Computed values

PBE predicts that YPbPS (No. 123) (biaxially strained by -4.5% in the (001) plane) has a density of states within about 0.2 eV of the Fermi level of 0.052 states/eV per atom, an energy relative to the unstrained cell of 69.91 meV/atom and a mean in-plane stress, positive in tension of -11.12 GPa.
r2SCAN gives fluorite-type CoSi2 (biaxially strained by +2% in the (001) plane) a density of states within about 0.2 eV of the Fermi level of 0.329 states/eV per atom and a mean Fermi velocity of 7.730 10⁵ m/s.
optB86b-vdW gives TaNbWC3 (No. 156) (biaxially strained by -0.5% in the (0001) plane) a density of states within about 0.2 eV of the Fermi level of 0.415 states/eV per atom.
rSCAN predicts that Pd2GeSi (P4/mmm) (at 8 GPa) has a density of states within about 0.2 eV of the Fermi level of 0.418 states/eV per atom and a mean Fermi velocity of 7.667 10⁵ m/s.
PBE gives NbWAsP3 (No. 8) (at 16 GPa) a density of states within about 0.2 eV of the Fermi level of 0.350 states/eV per atom.
PBE predicts that CePd2P2 (No. 139) has a density of states within about 0.2 eV of the Fermi level of 1.206 states/eV per atom, a spin polarisation near the Fermi level of 61.25 % and a largest spin moment on one atom of 0.469 μB.
LDA gives Ga2Ir (No. 123) a density of states within about 0.2 eV of the Fermi level of 0.432 states/eV per atom.
LDA predicts that B2 ZrZn has a density of states within about 0.2 eV of the Fermi level of 0.286 states/eV per atom and a mean Fermi velocity of 3.374 10⁵ m/s.
PBEsol predicts that InFeO3 (No. 194) (biaxially strained by -1% in the (0001) plane) has a density of states within about 0.2 eV of the Fermi level of 0.693 states/eV per atom, a spin polarisation near the Fermi level of -80.43 %, a largest spin moment on one atom of 2.407 μB, an energy relative to the unstrained cell of 2.443 meV/atom and a mean in-plane stress, positive in tension of -3.201 GPa.
r2SCAN predicts that TiW2NbSi4 (No. 25) (+1% [010] uniaxial strain) has a density of states within about 0.2 eV of the Fermi level of 0.437 states/eV per atom, an energy relative to the unstrained cell of 1.053 meV/atom and a uniaxial stress, positive in tension of 2.389 GPa.
PBE predicts that Co2PtPd (No. 65) (-1% [001] uniaxial strain) has a density of states within about 0.2 eV of the Fermi level of 1.166 states/eV per atom, a mean Fermi velocity of 3.205 10⁵ m/s, a spin polarisation near the Fermi level of -68.94 %, a largest spin moment on one atom of 1.903 μB and a uniaxial stress, positive in tension of -3.199 GPa.
PBE predicts that CrVO3 (No. 148) has a density of states within about 0.2 eV of the Fermi level of 0.527 states/eV per atom, a spin polarisation near the Fermi level of -99.86 % and a largest spin moment on one atom of 2.533 μB.
LDA (VWN) predicts that ZnReS4 (No. 10) has a density of states within about 0.2 eV of the Fermi level of 0.460 states/eV per atom.
rev-vdW-DF2 gives Si2C3 (Imma) (at 3 GPa) (remark: doubtful: the k-mesh, or the interpolation on it, may be too coarse) a density of states within about 0.2 eV of the Fermi level of 0.238 states/eV per atom.
PBE gives rock-salt NbC a density of states within about 0.2 eV of the Fermi level of 0.362 states/eV per atom and a mean Fermi velocity of 8.184 10⁵ m/s.
LDA (VWN) gives FeNiB (No. 69) (-1.5% [001] uniaxial strain) a density of states within about 0.2 eV of the Fermi level of 0.981 states/eV per atom, a spin polarisation near the Fermi level of -19.41 % and a largest spin moment on one atom of 1.198 μB.
Measurements on YZn (Pm-3m) find a C11 of 99.7 GPa (single crystal, single-crystal measurement), a C12 of 46.5 GPa (single crystal, single-crystal measurement) and a C44 of 47.3 GPa (single crystal, single-crystal measurement). LDA predicts that B2 YZn (Pm-3m) has a density of states within about 0.2 eV of the Fermi level of 1.183 states/eV per atom, a shear modulus (Hill average) of 35.48 GPa, a Young's modulus (Hill average) of 91.72 GPa, an elastic constant C11 of 103.5 GPa, an elastic constant C12 of 58.79 GPa and an elastic constant C44 of 48.34 GPa.
AM05+U predicts that Ba2MnCrO6 (No. 123) (remark: not the ground state) has a density of states within about 0.2 eV of the Fermi level of 0.402 states/eV per atom, a spin polarisation near the Fermi level of 97.41 % and a largest spin moment on one atom of 3.342 μB.
PBEsol predicts that PbSi3Ge4 (No. 115) (remark: doubtful) has a density of states within about 0.2 eV of the Fermi level of 0.055 states/eV per atom.
LAK gives MgOsO3 (No. 148) a density of states within about 0.2 eV of the Fermi level of 0.568 states/eV per atom.
LAK gives Ta3NbC4 (No. 47) (remark: doubtful: the k-mesh, or the interpolation on it, may be too coarse) a density of states within about 0.2 eV of the Fermi level of 0.294 states/eV per atom.
r2SCAN predicts that TaNbC2 (No. 12) (-1.6% [001] uniaxial strain) has a density of states within about 0.2 eV of the Fermi level of 0.340 states/eV per atom, an energy relative to the unstrained cell of 4.476 meV/atom and a uniaxial stress, positive in tension of -8.034 GPa.
Experiment gives FePt (CuAuI type, P4/mmm) an ordered moment of 2.8 μB (for Fe, 300 K, atomically ordered). PBEsol gives FePt (No. 221) (remark: not the ground state) a density of states within about 0.2 eV of the Fermi level of 1.388 states/eV per atom, a mean Fermi velocity of 3.079 10⁵ m/s, a spin polarisation near the Fermi level of -81.76 % and a largest spin moment on one atom of 2.932 μB.
r2SCAN predicts that TiMo7 (No. 12) (uniaxial ε_[001] = -3%, ε_⊥ = 0) has a density of states within about 0.2 eV of the Fermi level of 0.471 states/eV per atom and a uniaxial stress, positive in tension of -12.61 GPa.
WC gives cubic Laves phase LaAl2 a density of states within about 0.2 eV of the Fermi level of 0.654 states/eV per atom.
r2SCAN gives SnTa3CGe3 (No. 8) a density of states within about 0.2 eV of the Fermi level of 0.339 states/eV per atom.
SCAN gives MoH (No. 131) a density of states within about 0.2 eV of the Fermi level of 0.482 states/eV per atom and a mean Fermi velocity of 5.366 10⁵ m/s.
LDA predicts that ZrGeSb (No. 129) has a density of states within about 0.2 eV of the Fermi level of 0.345 states/eV per atom.
PBE predicts that Ta2Be (No. 140) (in the Ta2Si lattice) has a density of states within about 0.2 eV of the Fermi level of 0.666 states/eV per atom.
LDA predicts that NiZn (No. 166) (in the CuZn lattice) has a density of states within about 0.2 eV of the Fermi level of 0.773 states/eV per atom and a largest spin moment on one atom of 0.000 μB.
LDA (VWN) gives TiNi5 (No. 216) a density of states within about 0.2 eV of the Fermi level of 1.029 states/eV per atom.
PBE predicts that La2Au2GePb (No. 156) (remark: doubtful) has a density of states within about 0.2 eV of the Fermi level of 0.134 states/eV per atom.